DFT results

With r²SCAN, we obtain for strontium stannate (SrSnO$_3$) [P6$_3$/mmc] a heat of formation of -2.30 eV atom⁻¹. Calculations on Zr3Ga3C5 [P63/mmc] with PBEsol yield a shear modulus of 145 GPa and a Young's modulus of elasticity of 347 GPa. As measured, GeO2 (P42/mnm) has an optical gap of 5.35 eV (rutile, direct-allowed transition). Calculations on rutile germanium oxide [P4$_2$/mnm] with HSE06 yield a calculated minimum direct energy gap of 3.65 eV. Calculations on Li$_2$BaMg(PO$_4$)$_2$ [P$\bar{3}$] with r²SCAN yield a mean atomic volume of 11.1 Å^3/atom. Calculations on a (121) slab of (XeF$_2$)(IF$_5$) [I4/m] with r²SCAN+rVV10 yield an E$_{surf}$ of 0.21 J/m^2. With r²SCAN, we obtain for a (0001) slab of NdGa$_3$ [P6$_3$/mmc] an E$_{surf}$ of 1.15 J/m^2. Calculations on the (001) surface of AgMnBr4 [P21/c] with r²SCAN+rVV10 yield an E$_{ads}$ of CO (this calculation's functional) of -0.11 eV and an intramolecular bond distance in adsorbed CO of 1.127 Å. Calculations on Mo2In [P-3m1] with r²SCAN yield a volumetric mass density of 9.93 g/cc, a signed distance to the hull of all other phases (positive above) of 241 meV per atom, an E$_{coh}$ of 4.32 eV atom⁻¹ and a total DOS at the Fermi energy of 0.62 per eV per atom. Calculations on BaCaV$_2$O$_7$ [Pnma] with r²SCAN+U yield a heat of formation of -2.94 eV atom⁻¹. Calculations on a (230) slab of Mg$_2$GaPN$_4$ [Pc] with r²SCAN (remark: may be polar) yield an E$_{surf}$ of 1.79 J/m^2. With r²SCAN, we obtain for Sr$_3$Pd$_4$In$_4$ [Immm] a net magnetic moment μ of 0.00 μB per atom. In experiments on As2Te3 (C2/m), the band gap is 0.46 eV (alpha, monoclinic). Calculations on arsenic(III) telluride (As$_2$Te$_3$) [C2/m] with HSE06+D3 yield a calculated VBM–CBM gap of 0.55 eV.